First-principles data

compound & symmetry & case & functional & result & measured \\
\hline
Ba$_4$Ag$_4$Si$_2$Te$_9$ & Pbam, #55 & - & r²SCAN+rVV10 with independent particles and HSE06's gap & difference in optical absorption threshold between polarizations 0.47 eV; electronic contribution to the relative permittivity at the independent-particle level 8.62; photovoltaic efficiency limit for an absorber thickness of 500 nm 15.2 %; absorption coefficient at 589 nm 8.12 per μm & - \\
Ca$_2$HgCdS$_4$ & I-42m, #121 & - & r²SCAN+rVV10 with independent particles and HSE06's gap & difference in optical absorption threshold between polarizations 0.00 eV; electronic contribution to the relative permittivity at the independent-particle level 4.78; photovoltaic efficiency limit for an absorber thickness of 500 nm 8.1 %; absorption coefficient at 589 nm 0.00 per μm & - \\
CuMnVO$_4$ & Cmcm, #63 & gap: HSE06, wavelength: 589, thickness: 500 & r²SCAN+U with independent particles and HSE06's gap & difference in optical absorption threshold between polarizations 0.17 eV; absorption coefficient at 589 nm 0.00 per μm; photovoltaic efficiency limit for an absorber thickness of 500 nm 11.5 %; electronic contribution to the relative permittivity at the independent-particle level 5.79 & - \\
Cd$_4$BeTe$_5$ & I-4, #82 & - & r²SCAN with independent particles and G0W0's gap & difference in optical absorption threshold between polarizations 0.02 eV; electronic contribution to the relative permittivity at the independent-particle level 6.88; absorption coefficient at 589 nm 0.00 per μm & - \\
Ba$_3$Ge$_6$O$_9$N$_4$ & P3, #143 & gap: HSE06, wavelength: 589, thickness: 500 & r²SCAN with independent particles and HSE06's gap & difference in optical absorption threshold between polarizations 0.01 eV; absorption coefficient at 589 nm 0.00 per μm; photovoltaic efficiency limit for an absorber thickness of 500 nm 0.0 %; electronic contribution to the relative permittivity at the independent-particle level 3.34; ν$_d$ 43.1 & - \\
Ti$_2$O$_3$ & C2/c, #15 & - & r²SCAN+U with independent particles and r²SCAN+U's gap & difference in optical absorption threshold between polarizations 0.14 eV; electronic contribution to the relative permittivity at the independent-particle level 6.86; absorption coefficient at 589 nm 17.07 per μm; photovoltaic efficiency limit for an absorber thickness of 50 nm 14.9 % & Ti2O3 (R-3c): electronic permittivity 27.7 (along c, IR reflectance oscillator fit) \\
chalcopyrite CuGaS2 & I-42d & - & r²SCAN+rVV10 with independent particles and HSE06's gap & difference in optical absorption threshold between polarizations 0.12 eV; electronic contribution to the relative permittivity at the independent-particle level 6.67; photovoltaic efficiency limit for an absorber thickness of 500 nm 15.9 %; absorption coefficient at 589 nm 0.00 per μm & electronic permittivity 6.15 (298 K) \\
LiGaO$_2$ & Pna2$_1$, #33 & gap: G0W0, wavelength: 589, thickness: 500 & r²SCAN with independent particles and G0W0's gap & difference in optical absorption threshold between polarizations 0.10 eV; absorption coefficient at 589 nm 0.00 per μm; photovoltaic efficiency limit for an absorber thickness of 500 nm 0.0 %; electronic contribution to the relative permittivity at the independent-particle level 2.79; ν$_d$ 59.8 & electronic permittivity 3.02 (along c, by spectroscopic ellipsometry) \\
BaCuV$_2$O$_7$ & Pnma, #62 & - & r²SCAN+U with independent particles and r²SCAN+U's gap & difference in optical absorption threshold between polarizations 0.65 eV; electronic contribution to the relative permittivity at the independent-particle level 4.66; absorption coefficient at 589 nm 0.00 per μm; photovoltaic efficiency limit for an absorber thickness of 30 nm 1.6 % & - \\
Li$_2$MgGeTe$_4$ & I-42m, #121 & - & r²SCAN with independent particles and HSE06's gap & difference in optical absorption threshold between polarizations 0.17 eV; electronic contribution to the relative permittivity at the independent-particle level 6.22; photovoltaic efficiency limit for an absorber thickness of 30 nm 8.1 %; absorption coefficient at 589 nm 2.09 per μm & - \\
FeV2O6 & C2/m & - & r²SCAN+U with independent particles and r²SCAN+U's gap & difference in optical absorption threshold between polarizations 0.85 eV; electronic contribution to the relative permittivity at the independent-particle level 6.36; absorption coefficient at 589 nm 1.51 per μm; photovoltaic efficiency limit for an absorber thickness of 50 nm 6.8 % & - \\
stannite-type Cu$_2$CdSiTe$_4$ & - & gap: own, wavelength: 1550, thickness: 500 & r²SCAN with independent particles and r²SCANh's gap & difference in optical absorption threshold between polarizations 0.01 eV; absorption coefficient at 1550 nm 0.00 per μm; photovoltaic efficiency limit for an absorber thickness of 500 nm 31.6 %; electronic contribution to the relative permittivity at the independent-particle level 9.51 & - \\